Computed values

1. stannite Cu2CdSiTe4 (space group I-42m, no. 121), -4.5% isotropic strain within the (100) plane: LDA volume 26 Å³/atom
2. hexagonal chromium heminitride, -1.6% uniaxial deformation along [0001]: rMS-RPBEl volume 10 Å³/atom; vs experimental value: unstrained Cr2N (P-31m): volume = 9.97 Å³/atom (diffraction)
3. SnV2S6 (space group C2/m, no. 12), AFM stacking of FM (010) layers: r2SCAN+D3(BJ) volume 20 Å³/atom
4. magnesium dicarbide (MgC2) (space group P42/mnm, no. 136), +1.5% isotropic strain within the (100) plane: PET-OMat-S (machine-learned potential) volume 13 Å³/atom
5. Sc3Au2Ga4 (space group C2/m, no. 12): SevenNet-0 (machine-learned potential) volume 18 Å³/atom
6. yttrium oxytelluride (Y2O2Te) (space group I4/mmm, no. 139), +1% isotropic strain within the (110) plane: rSCAN volume 19 Å³/atom
7. IrO3 (space group R-3c), -2% biaxial strain in the (11-20) plane: MACE-MPA-0 (machine-learned potential) volume 11 Å³/atom
8. NbSSe (space group P3m1, no. 156): rev-vdW-DF2 volume 20 Å³/atom
9. ordered NbMo2.5W2.5 (space group P2/c, no. 13): CHGNet 0.3.0 (machine-learned potential) volume 16 Å³/atom
10. MgTiFe4 (space group F-43m, no. 216), +1% uniaxial deformation along [111]: PBEsol (remark: doubtful) volume 12 Å³/atom
11. KAgCdS2 (space group P2/c, no. 13): r2SCAN volume 26 Å³/atom
12. Pt2CoAl3 (space group P4/mmm, no. 123): PBEsol volume 13 Å³/atom
13. Sc2BiS (space group R-3m, no. 166): HSE06 volume 22 Å³/atom
14. NiPt (space group Pmma, no. 51), under 3 GPa: CHGNet 0.3.0 (machine-learned potential) volume 13 Å³/atom
15. Ru3ZnGe2 (space group P4/mmm), at 9 GPa: MACE-MPA-0 (machine-learned potential) volume 13 Å³/atom
16. Hf4Si2AsS (space group P-6m2, no. 187): PBEsol volume 19 Å³/atom
17. YBa2Ag3O6 (space group P4/mmm, no. 123), under 8 GPa: MACE-MPA-0 (machine-learned potential) volume 16 Å³/atom
18. Pb2SnHgTe4 (space group R-3m, no. 166): SevenNet-0 (machine-learned potential) volume 33 Å³/atom
19. W2Fe3Sb (space group P63/mmc): PBEsol volume 13 Å³/atom
20. ordered Ta0.5Nb2.5Ir (space group P-4m2, no. 115): N12 volume 17 Å³/atom
21. PtCo5Al6 (space group Cmmm, no. 65), under 8 GPa: r2SCAN volume 11 Å³/atom
22. La4Au3Pb (space group Pmm2): WC volume 28 Å³/atom
23. MoPt (space group Pmma, no. 51), -0.5% uniaxial deformation along [100]: PET-MAD-S 1.6 (machine-learned potential) volume 15 Å³/atom
24. tetragonal lanthanum orthovanadate (space group I41/amd, no. 141), -1% uniaxial deformation along [100]: r2SCAN volume 15 Å³/atom; vs experimental value: unstrained LaVO4 (P21/c): volume = 13.91 Å³/atom (diffraction)
25. KTlInF7 (space group Imma, no. 74), Imm2 ordering, 0% unlike pairs: SevenNet-l3i5 (machine-learned potential) volume 17 Å³/atom
26. SrMg6Zn4 (space group P-6m2): r2SCAN+rVV10+SOC volume 21 Å³/atom
27. In6AsSb5 (space group Pmm2, no. 25): PBEsol volume 34 Å³/atom
28. CrCo8 (space group I4/mmm, no. 139), +1.6% uniaxial deformation along [100]: MEAM (force field) volume 11 Å³/atom
29. Cu3CoPt2Ni2 (space group Pmmm, no. 47): PBEsol volume 12 Å³/atom
30. Ti4CoCu3 (space group I4mm), -1.6% biaxial strain in the (001) plane: PBEsol volume 13 Å³/atom
31. C10H6Se2 (space group P-1, no. 2), +2% isotropic strain within the (001) plane: r2SCAN+D3(BJ) volume 12 Å³/atom; vs experimental value: unstrained C10H6Se2 (P-1): volume = 12.25 Å³/atom (298 K, diffraction)
32. Sb4Se3 (space group R-3m, no. 166), +3% isotropic strain within the (0001) plane: HSE06+D3(BJ) volume 27 Å³/atom